VCr in Imma / SCAN (remark: doubtful: it includes the strain energy of another functional's geometry) / formation enthalpy: -0.09 eV atom⁻¹
beta-SnSe in Cmcm, +1.5% biaxial strain in the (001) plane / r2SCAN+rVV10 / relative change in the (001) interplanar spacing: -0.873 %
Ga3Ni4Mg in R-3m, rhombohedral, at p = 2 GPa / r²SCAN / volume per atom: 12.1 Å3/atom
ScInTe2 in R-3m / r²SCAN / volume per atom: 30.8 Å3/atom
TaNbSe in P4mm / LDA / computed electronic band gap: 0.00 eV
PbCl2F in I4/mmm, tetragonal / GW (G0W0@HSE06) / computed min. direct gap: 3.368 eV
C18H10Cl2O2S2 in P-1, -1.5% uniaxial strain along [100] / HSE06+D3 / computed electronic band gap: 2.04 eV; vs experimental value: unstrained C18H10Cl2O2S2 (P-1): optical gap 2.08 eV (295 K, optical spectroscopy)
indium disilicate in P21/m, monoclinic, ε = +1.5% along [100], all other strain components zero / r²SCAN / computed electronic band gap: 2.95 eV
ZrTeSe4 in C2/m, monoclinic, +3% biaxial strain in (100), no Poisson relaxation / LDA / computed min. direct gap: 0.518 eV
Ni2YB2 in Fddd, orthorhombic / HSE06 / volume per atom: 12.2 Å3/atom
KCdCO3Cl in P-6m2 / SevenNet-l3i5+D3(BJ) (machine-learned potential) / formation enthalpy: -1.56 eV atom⁻¹
CoFeSi in Pnma, orthorhombic, at p = 7.5 GPa / GGA-PBEsol (remark: doubtful: the cells may be in different spin or electronic states, so their differences needn't come from the stated change) / (V − V_0)/V_0: -4.088 %